First-principles data

[PBE0@PBE] Al2GaB3N3P3 (P31m), (10-10) surface, 9.6 Å thick: EA = 2.86 eV
[PBE+D3(BJ)] indium monotelluride (InTe) (P63/mmc), free-standing 2D crystal, 3-layer stack: EA = 4.22 eV
[PBE+D3(BJ)] InS (P63/mmc), sheet, 1 layer: EA = 4.56 eV
[HSE] boron nitride (BN), free-standing 2D crystal: EA = 0.95 eV
[PW91] ordered SrHf0.5Zr0.5O3 (I4/m), (100) surface, 11.5 Å thick: EA = 1.81 eV
[GGA-PBEsol] ordered Mg0.6Zn0.4O (C2/m), (100) surface, 13.0 Å thick: EA = 3.97 eV
[HSE] thortveitite-type indium germanate (C2/m), (110) surface, 16.0 Å thick: EA = 5.46 eV
[GGA-PBE] ordered Cd0.5Zn0.5S0.5Se0.5 (P3m1), (11-20) surface, 6.2 Å thick: EA = 3.95 eV
[PBE+D3(BJ)] Sb2Se2Te (R-3m), free-standing 2D crystal, 1L nanosheet: EA = 4.55 eV
[r²SCAN+D3(BJ)] h-gallium telluride, free-standing 2D crystal, 3-layer stack: EA = 4.00 eV
[GGA-PBE] ordered Ge0.5Si0.5O2 (I41md), (110) surface, 8.6 Å thick: EA = 5.42 eV
[LDA] ZrSiC2 (R3m), (11-20) surface, 6.6 Å film: EA = 3.20 eV
[LDA] alpha-SnS (Pnma), (110) surface, 7.6 Å film: EA = 4.36 eV; vs experimental value: SnS (Pnma): electron affinity 3.65 eV (single crystal, 300 K, XPS and IPES)
[PBE+D3] 3R-gallium selenide, free-standing 2D crystal, 1L nanosheet: EA = 3.71 eV; vs experimental value: GaSe (phase not stated): electron affinity 3.35 eV
[GGA-PBEsol] SnS2, sheet: EA = 5.23 eV
[PBE+D3(BJ)] LiGaS2 (Pna21), (100) surface, 16.4 Å film: EA = 3.66 eV
[LDA] CdPSe3 (R-3), free-standing 2D crystal, 2-layer stack: EA = 4.80 eV
[PBE0@PBE] magnesium phosphide (Mg3P2) (Pn-3m), (111) surface, 13.9 Å thick: EA = 2.29 eV
[BLYP+D3(BJ)] rubidium thallium telluride RbTlTe (Pnma), (010) surface, 5.1 Å thick: EA = 0.63 eV
[r²SCAN+rVV10] zirconium disulfide (ZrS2) (Pca21), (100) surface, 12.8 Å thick: EA = 2.99 eV
[LDA] quartz (silica) (P3221), (0001) surface, 9.1 Å thick: EA = 4.93 eV; vs experimental value: SiO2 (phase not stated): electron affinity 0.9 eV
[LDA] ordered Mg0.2Cd0.6Hg0.2Te (Imm2), (100) surface, 7.0 Å thick: EA = 3.96 eV
[PBE+D3] ordered CdS0.2Te0.8 (R3m), (11-20) surface, 6.8 Å thick: EA = 3.51 eV
[LAK] GeSb2SeTe3 (R3m), free-standing 2D crystal, 1L nanosheet (remark: doubtful): EA = 4.45 eV
[r²SCAN+D3(BJ)] gallium(II) sulfide (GaS) (R-3m), free-standing 2D crystal, 3-layer stack: EA = 3.70 eV
[PBE+D3] ordered InTe0.5Se0.5 (R3m), free-standing 2D crystal, 3-layer stack (remark: doubtful): EA = 4.70 eV
[GGA-PBEsol] Janus PtSSe (P3m1), free-standing 2D crystal, 1L nanosheet (remark: doubtful): EA = 4.16 eV
[HSE06@PBE] ordered CsCl0.5Br0.5 (R-3m), (10-10) surface, 7.4 Å thick: EA = 1.22 eV
[LDA] α-germanium selenide (Pnma), free-standing 2D crystal, 1L nanosheet: EA = 3.56 eV; vs experimental value: GeSe (Pnma): electron affinity 4.27 eV (ionisation energy less the band gap)
[GGA-PBEsol] Na3PN2O6 (Imm2), (010) surface, 10.5 Å thick: EA = 2.91 eV
[GGA-PBEsol] MgSnGe4O6, free-standing 2D crystal (remark: doubtful): EA = 3.00 eV
[GGA-PBE] ordered Zr0.5Ti0.5O2 (I-4m2), (100) surface, 5.8 Å thick: EA = 3.88 eV